DFT results

Ca2ScSbO6 in #146 by G0W0 with spin-orbit coupling => calculated band gap 6.7 eV
HgGaAlSe4 in I-4 by r2SCAN+rVV10 => volume 25 Å³ per atom
Li2AuI3 in P-421m by r2SCAN+rVV10 => density 5.01 g/cm³, energy above competing phases 30 meV/atom, cohesive energy 2.80 eV/atom
Rb2ZnO2 in Cmcm, gap: HSE06, wavelength: 589, thickness: 500 by DFT-r2SCAN => calculated Kane energy of the transition across the least direct gap 0.69 eV
Pb2AcF7 in #160 by r2SCAN+rVV10 => calculated least direct gap 4.95 eV
CaAu5 in #216 by linear response in PBEsol => electron-phonon coupling λ 0.43
Sn2AsSe in P4/mmm by linear response in PBEsol => electron-phonon coupling λ 1.05
CaPd2Al2 in #139 by DFT-r2SCAN => share of sunlight that a flat surface absorbs 21 %, plasmonic quality −ε1/ε2 at 633 nm 2.34, reflectance at 633 nm 85 %, transmittance of daylight through a film 10 nm thick 44 %, contrast of the reflectance between polarisations at 633 nm 5 points, ratio of the second-greatest to the greatest of the three principal plasma energies 1
HgCdBr4 in #82 by the Wannier-Mott model (on r2SCAN's masses and permittivity) => radius of the exciton by the Wannier-Mott model 8.8 Å, binding energy of the exciton by the Wannier-Mott model 0.208 eV
PN2H in #9 by DFT-r2SCAN => electronic permittivity by r2SCAN 3.59
CsBaSb in #187 by r2SCAN+rVV10 => density 4.00 g/cm³, cohesive energy 2.65 eV/atom, states at Fermi level 0.035 per eV per atom
NaCaIBr2 in #12 by r2SCAN+rVV10 => energy of formation -1.9 eV per atom
SnPH2I in #71 by optB86b-vdW => energy of formation -0.1 eV per atom
TiGe2O6 in #65, temperature: 300, grain: 20 by DFT-r2SCAN => mean lattice thermal conductivity with one isotope of each element at 300 K by the Boltzmann equation in r2SCAN 21.00 W/(m K), share of the heat-carrying phonons' scattering that is by four-phonon collisions at 300 K by the Boltzmann equation in r2SCAN 5 %, free path beyond which half of the heat is carried at 300 K by the Boltzmann equation in r2SCAN 37.8 nm
BaAl2Ge2 in I4/mmm by DFT-r2SCAN => volume 24 Å³ per atom [lab value: volume 23.56 Å³/atom (diffraction)]
CsBiBr4 in #125 by r2SCAN+rVV10 => net moment 0.0 μB per atom
Li2MgIn3 in #51 by DFT-r2SCAN => share of sunlight that a flat surface absorbs 22 %, plasmonic quality −ε1/ε2 at 250 nm 2.28, reflectance at 250 nm 76 %, transmittance of daylight through a film 10 nm thick 16 %, contrast of the reflectance between polarisations at 250 nm 5 points
Ge3P2 in #74 by DFT-r2SCAN => density 3.73 g/cm³, cohesive energy 3.67 eV/atom
skutterudite ThPt4Ge12 by DFT-r2SCAN => volume 19 Å³ per atom
Tl4V2O7 in #166 by DFT-r2SCAN => net moment 0.0 μB per atom
SrLaON in #123 by DFT-HSE06 => calculated least direct gap 1.33 eV, density 5.97 g/cm³, energy above competing phases 44 meV/atom
KHBr2 in #127 by G0W0 with spin-orbit coupling => calculated band gap 7.0 eV
beta-Ag2MoO4 by r2SCAN, averaged at 300 K => mean hole mass 3.80 mₑ
rocksalt PbS by G₀W₀@r2SCAN (with r2SCAN's spin-orbit coupling added) => calculated least direct gap by G0W0 with spin-orbit coupling 0.50 eV
LiRaI3 in #63 by r2SCAN+rVV10 => volume 37 Å³ per atom
CsZnInF6 in Imma by DFT-r2SCAN => density 4.57 g/cm³, energy above competing phases -8 meV/atom, cohesive energy 3.90 eV/atom
IrAsSe in #31 by PBE with spin-orbit coupling => spin splitting at the valence edge in PBE 7 meV, spin splitting at the conduction edge in PBE 158 meV, share of the conduction edge's spins on one axis in PBE 100 %, overall share of the conduction edge's spins on one axis in PBE 100 %, valley splitting of the valence edge in PBE 0.000 meV
CaInTe2 in #141 by r2SCAN+rVV10 => least plasma energy over polarisations 0.97 eV, share of sunlight that a flat surface absorbs 60 %, plasmonic quality −ε1/ε2 at 1064 nm 0.26, reflectance at 1064 nm 64 %, transmittance of daylight through a film 10 nm thick 45 %, contrast of the reflectance between polarisations at 1064 nm 56 points
LiTiCuZn in #216 by DFT-r2SCAN => volume 14 Å³ per atom
Li8SnO6 in R-3 by DFT-r2SCAN => calculated band gap 4.9 eV
TaMo in Cmmm by DFT-r2SCAN => density 13.77 g/cm³, energy above competing phases -11 meV/atom, cohesive energy 6.90 eV/atom, states at Fermi level 0.70 per eV per atom
Sr2Sb2O2S3 in C2/c by r2SCAN+rVV10 with independent particles and HSE06's gap, at 589 nm => birefringence at 589 nm, if that lies below the direct gap 1.163, refractive index at 589 nm, if that lies below the direct gap 3.04